PW91 gives a free-standing 2D crystal of Ge1 Se1 (+1.5% biaxial strain in its plane) an electron affinity (EA) of 3.6 eV.
BLYP predicts that cristobalite-type BPO<sub>4</sub> (No. 82) (remark: doubtful) has a direction-averaged hole mass m<sub>h</sub> (harmonic mean) of 3.963 mₑ.
AM05 predicts that wurtzite InSb (No. 186) (remark: without LO-TO splitting) has a top zone-centre optical mode of 179 cm^-1. Experiment gives InSb (F-43m) a highest zone-centre phonon of 179.5 cm⁻¹ (300 K, THz-TDS and far-FTIR reflectivity).
GFN1-xTB (tight binding) predicts that ordered AlP<sub>0.5</sub>As<sub>0.5</sub> (No. 160) (+1% biaxial strain in the (0001) plane) has a ΔE vs. the undeformed cell of 1.903 meV atom⁻¹ and an average in-plane stress (tensile positive) of 1.395 GPa.
SCAN predicts that Hf2TiVN4 (Cmmm) (remark: doubtful) has a N(E) within ~0.2 eV of E<sub>F</sub> of 0.264 states/eV per atom, a spin polarization P close to the Fermi level of -52.57 % and a highest spin moment of any atom of 2.100 μB.
MS2 predicts that Mo2 Ta1 W2 (No. 8) (+1.12% shear strain between [010] and [100]) has a calculated energy band gap of 0.0 eV.
MACE-MPA-0 (machine-learned potential) gives Cd2 In1 O6 V1 (No. 12) (+2% uniaxial strain along [001]) a volume per atom of 12 A^3/atom.
GGA-PBEsol gives In2Ge2O7 (Fd-3m) (at 3 GPa) (remark: without LO-TO splitting) a top zone-centre optical mode of 797 cm^-1.